mTASK gives Zr2NbN3 (P-3m1) an average DOS within approximately ±0.2 eV of the Fermi level of 0.320 states/eV per atom.
HSE predicts that Ta2Ti3Mn (R-3m) has a calculated energy gap of 0.0 eV.
PET-OMAD-S+D3(BJ) (machine-learned potential) predicts that C40 chromium disilicide (P6_222) (uniaxial [0001] strain of -2.4%) has a cell volume per atom of 11 A^3/atom. In the lab, unstrained CrSi2 (P6422) shows a volume of 12.02 Å³/atom (diffraction).
DFT-LDA gives Hf2SiGeO8 (I-4m2) (remark: doubtful: it includes the strain energy of another functional's geometry) an energy of mixing ΔE_mix (reference states: HfSiO4 and HfGeO4, both in space group I41/amd) of 6.534 meV atom⁻¹.
GGA-PBEsol predicts that indium tantalate (InTaO4) (C2/m) has a static dielectric constant κ of 15.
GGA-PBEsol predicts that Li2Hg2PSb (R3m) (-1.5% uniaxial strain along [1-100]) has a calculated energy gap of 0.0 eV.
SevenNet-0 (machine-learned potential) gives Ga4Al2AsSb5 (P3m1) an elastic constant C44 of 16.17 GPa, a νH of 0.325, a Vickers hardness (empirical model) of 2.694 GPa, a longitudinal wave speed cL in a polycrystal of 3.775 km s⁻¹, a vt (polycrystal) of 1.921 km s⁻¹ and a ΘD (elastic) of 208.4 K.
GGA-PBEsol gives Ba2AuInO4 (P4/mmm) a conduction-band effective mass of 0.28 m_0.
GGA-PBEsol gives Ta2Zr2MoP5 (P-6m2) an elastic constant C33 of 380.0 GPa, an elastic constant C44 of 160.4 GPa, a νH of 0.260, a longitudinal wave speed cL in a polycrystal of 6.266 km s⁻¹, a vt (polycrystal) of 3.570 km s⁻¹ and a ΘD (elastic) of 466.7 K.
GGA-PBEsol predicts that NaBeAs (P4/nmm) (remark: doubtful: two programs disagree under PBEsol) has a κph ∥ c at 300 K of 3.665 W m⁻¹ K⁻¹.
SevenNet-0 (machine-learned potential) gives TiHf2Ge6 (C222) a cell volume per atom of 17 A^3/atom.
r2SCAN+D3(BJ)-ATM gives RbKMgGeO4 (I-4) a calculated energy gap of 4.3 eV.
r²SCAN gives CaMgC3 (Pmn2_1) a relative permittivity εr (electronic contribution, averaged over directions) of 5.830 and a polarization-averaged long-wavelength refractive index of 2.415.
GGA-PBEsol predicts that LiAgSc2S4 (I-4) has a static dielectric constant κ of 9.
HISS predicts that CrGeF6 (R-3) has a cell volume per atom of 14 A^3/atom.
r²SCAN gives Sn2Sb2Te4Se (Cm) an average distance between Se and its 4 nearest neighbours of 2.958 Å and an average distance between Te and its 4 nearest neighbours of 3.077 Å.
GGA-PBEsol gives W3IrPt2 (P4/mmm) (lattice fixed to that of Nb3IrPt2) a ρph(300 K) in the ab plane of 30.79 μΩ-cm, a ρph(300 K) along c of 64.92 μΩ-cm, an e-ph coupling constant of 0.701 and an electron mean free path at 300 K of 4.988 nm.
BEEF-vdW predicts that K2AlO2F (P-3m1) has a cell volume per atom of 13 A^3/atom.
HSE predicts that Ag2In2Se3S (Pm) (uniaxial [010] strain of -1%) has a strain energy of 0.374 meV atom⁻¹ and an axial stress under uniaxial loading (tensile positive) of -0.423 GPa.
GGA-PBEsol gives T′-lanthanum cuprate (I4/mmm) (under biaxial strain of -2% in the (001) plane) (remark: doubtful) a ρph(300 K) along c of 20710 μΩ-cm.
r²SCAN gives BaAu2Sn2 (I4/mmm) (lattice fixed to that of BaAu2Ga2) an average DOS within approximately ±0.2 eV of the Fermi level of 0.377 states/eV per atom.
DD-r2SCANH gives CaZn2WO6 (R3) a calculated energy gap of 5.2 eV.
DFT-LDA predicts that LiYTeSe (R3m) has a cell volume per atom of 24 A^3/atom.
HSE gives Sc3BiSeTe5 (Cm) (+2% biaxial strain in the (100) plane, other dimensions held) a calculated energy gap of 1.4 eV.
HISS+SOC predicts that ordered In0.75Ga0.25P (P3m1) has a calculated energy gap of 1.7 eV. Measurements on In0.75Ga0.25P (P63mc) find a band gap of 1.6 eV (nanostructure, 10 K, photoluminescence assigned to band-to-band emission).
HSE predicts that TiTaCoAl5 (P4/mmm) (lattice fixed to that of TiTaNbAl5) has a calculated energy gap of 0.0 eV.
PET-OMAD-S (machine-learned potential) predicts that ZrSi2C3 (Imm2) (uniaxial [010] strain of -1.5%) has a cell volume per atom of 12 A^3/atom.
GGA-PBEsol predicts that TaAu (Pmmn) has a heat of formation of -0.1 eV/atom.
rSCAN predicts that Rb2Pt3Se4 (Fmmm) (remark: doubtful: it includes the strain energy of another functional's geometry) has a heat of formation of -0.8 eV/atom.
PET-MAD-S 1.6 (machine-learned potential) gives MgZnO2 (P-6m2) (+2.4% uniaxial strain along [1-100]) a cell volume per atom of 11 A^3/atom.
GGA-PBEsol gives YAgOS (R-3m) a cell volume per atom of 17 A^3/atom.
DFT-LDA predicts that Sn3PtS3Se5 (P3m1) (remark: doubtful: it includes the strain energy of another functional's geometry) has a heat of formation of -0.4 eV/atom.